Computed values

Crystal  Space group  System  Method  Remark  Result  experimental value
Ag3CuSe2  Ibam  -  vdW-DF3-opt1  doubtful: it includes the strain energy of another functional's geometry  energy difference ΔE with respect to the R32 phase 2.37 meV atom⁻¹  -
tetragonal La2DyAg  I4/mmm, tetragonal  -  PBEsol  -  a-axis lattice constant 5.217 Å; c 17.11 Å; mass density 7.816 g/cm^3; mean nearest-neighbour (NN) spacing 3.240 Å  -
rhombohedral Ba2AuN  R3m, rhombohedral  -  PBEsol  -  calculated bandgap energy 0.82 eV  -
tetragonal NbV4Au5  P4/mmm, tetragonal  -  PBEsol  -  D(E) averaged from about 0.2 eV below to about 0.2 eV above EF 1.152 states/eV per atom  -
tetragonal ScTiPd6  P4/mmm, tetragonal  biaxially strained by +2% in the (001) plane  r2SCAN  -  lattice strain Δd/d0 of the (001) planes -2.423 %  -
orthorhombic CdMgSeTe  Pmn21, orthorhombic  at the lattice parameters of HgMgSeTe  HSE06  -  effective mass of electrons 0.16 m0  -
triclinic C20H16Br2  P-1, triclinic  under 1.5 GPa pressure  r2SCANh  -  calculated bandgap energy 3.98 eV  -
SrGeH6  Fm-3m  -  r2SCAN  -  E_form 0.06 eV/atom  -
B-vanadia  C2/c, monoclinic  -  WC  -  V/N 10.1 Å³ per atom  V2O5 (Pmmn): volume = 12.65 Å³/atom (diffraction)
TaTe2  R-3m  -  rVV10  -  K0 35 GPa  -
monoclinic Sr2PtI  P21/m, monoclinic  -  PBEsol  -  D(E) averaged from about 0.2 eV below to about 0.2 eV above EF 0.417 states/eV per atom  -
orthorhombic Ba3SnO4  Amm2, orthorhombic  -  PBEsol  -  lowest q = 0 optical phonon frequency ν_opt (minus sign if imaginary) -245.0 cm-1; strong-absorption edge at α = 10 × 10⁴ cm⁻¹ 2.663 eV; reflectance at 589 nm 20.56 %; refractive index at 589 nm 2.659; k (589 nm) 0.000; refractive index at 193 nm 2.076  -